According to rev-vdW-DF2, SnPtS3Te (space group P3m1, No. 156) has an atomic volume of 22.8 Å3/atom.
At the r2SCAN level, Rb2CaMgSb2 (space group P-4m2, No. 115) (uniaxially strained by -0.5% along [001]) shows a theoretical minimum vertical band gap of 1.686 eV.
At the TASK level, GeP4S7 (space group P-3m1, No. 164) (remark: doubtful: the gap is so narrow that the bands may be crossed or inverted) shows a theoretical minimum vertical band gap of 0.148 eV.
According to r2SCAN, beta-Nb2C (uniaxially strained by -1% along [11-20]) has a c lattice constant of 4.958 Å, a density ρ of 7.836 g/cc, an average nearest-neighbor distance of 2.178 Å, a shortest center-to-vertex distance in the Nb coordination polyhedron of 2.174 Å, a first-shell Nb bond distance (max.) of 2.212 Å and an average transverse strain of 0.300 %. In the lab, unstrained Nb2C (Mo2C type, hexagonal, P63/mmc) shows a density of 7.85 g/cm³ (calculated from the lattice). In the lab, unstrained Nb2C (hexagonal, P-31m) shows a = 5.417, c = 4.972 Å.
At the r2SCAN level, V5MnSi2 (space group P-4m2, No. 115) (+1.5% [001] uniaxial strain, lateral dimensions fixed) shows an average nearest-neighbor distance of 2.385 Å, a shortest center-to-vertex distance in the Mn coordination polyhedron of 2.352 Å and a first-shell Mn bond distance (max.) of 2.835 Å.
At the r2SCAN-L level, FeRhPdMn (space group I-4m2, No. 119) (at 9 gigapascals) shows a near-Fermi-level density of states (DOS, window half-width ≈ 0.2 eV) of 0.642 states/eV per atom, a ⟨vF⟩ of 3.437 10⁵ m/s, a degree of spin polarisation around EF of 30.77 % and a max. atomic spin moment ms of 3.430 μ_B.
According to SevenNet-0 (machine-learned potential), D03 Fe3Si (-4.5% [111] uniaxial strain, lateral dimensions fixed) has an E(ε) − E(0) of 27.97 meV per atom and a uniaxial stress (tension positive) of -19.93 GPa.
At the HSE06 level, La2SnO2 (space group I4/mmm, No. 139) (remark: without LO-TO splitting) shows a maximum zone-center phonon frequency (no LO-TO splitting) of 459 cm^-1.
At the r2SCAN level, CaNb2O5 (space group Pmmn, No. 59) (remark: doubtful: a missing or small moment may come from starting with too little spin, or none) shows a theoretical band-gap energy of 0.00 eV.
At the PET-OMat-S (machine-learned potential) level, ScB2C (space group Pmma, No. 51) shows a formation energy from the elements of -0.47 eV atom⁻¹.
According to rVV10, MoVS2Se2 (space group P-6m2, No. 187) has a bulk elastic modulus of 50 GPa.
According to r2SCAN+D3(BJ), Ga7AlTeSe7 (space group P3m1, No. 156) (at 1 gigapascals) has an atomic volume of 24.5 Å3/atom.
According to PBEsol+D3(BJ)+SOC, Y2Pt2In (space group P4/mbm, No. 127) (+1.5% (001) biaxial strain) (remark: doubtful) has a near-Fermi-level density of states (DOS, window half-width ≈ 0.2 eV) of 0.522 states/eV per atom.
At the RPA@r2SCAN level, TaSi3C4 (space group Amm2) shows a formation energy from the elements of 0.02 eV atom⁻¹.
At the PBEsol level, Y2MnZrS6 (space group R3, No. 146) (magnetic ordering: UUD) shows a max. atomic spin moment ms of 4.146 μ_B and a relative total energy (ferromagnetic start = 0) of -13.46 meV per Mn atom.
At the PBEsol level, BaSrPBr (space group R3m) shows a G_VRH of 17.95 GPa, an E_Hill of 45.22 GPa, a C11 of 60.17 GPa, a C12 of 18.85 GPa and a C13 of 20.56 GPa.
According to vdW-DF3-opt1, GeSe2 (space group P4_12_12, No. 92) has a theoretical minimum vertical band gap of 1.194 eV. In the lab, GeSe2 (P21/c) shows a band gap of 2.74 eV (at an unstated temperature).
According to MACE-MPA-0 (machine-learned potential), La6In2C (space group Fm-3m, No. 225) has an atomic volume of 30.2 Å3/atom.
According to PBEsol, ZrTiO4 (space group P2/c, No. 13) (-1% (010) biaxial strain) has a hole eff. mass (directional harmonic avg.) of 1.552 mₑ, an E(ε) − E(0) of 2.770 meV per atom and a mean in-plane normal stress in the tension-positive convention of -4.270 GPa.
According to SevenNet-0 (machine-learned potential), HfIrAu (space group Cmcm) has a lowest optical phonon frequency at Γ (imaginary shown as negative) of -26.06 cm^-1.
According to HSE06, MgPb3S4 (space group C2/m, No. 12) (+1% (001) biaxial strain) has a theoretical minimum vertical band gap of 1.874 eV, a hole eff. mass (directional harmonic avg.) of 0.241 mₑ, an E(ε) − E(0) of 1.425 meV per atom and a mean in-plane normal stress in the tension-positive convention of 0.976 GPa.
At the PBEsol level, Li2SnS2Se (space group Cmc21) shows a lowest optical phonon frequency at Γ (imaginary shown as negative) of 48.28 cm^-1.
At the PET-MAD-S 1.6 (machine-learned potential) level, Hg3Be5S7Se (space group P3m1, No. 156) (remark: without LO-TO splitting) shows a maximum zone-center phonon frequency (no LO-TO splitting) of 647 cm^-1.
According to SevenNet-l3i5 (machine-learned potential), Sc4SiGe3 (space group Cm, No. 8) has a bulk elastic modulus of 95 GPa.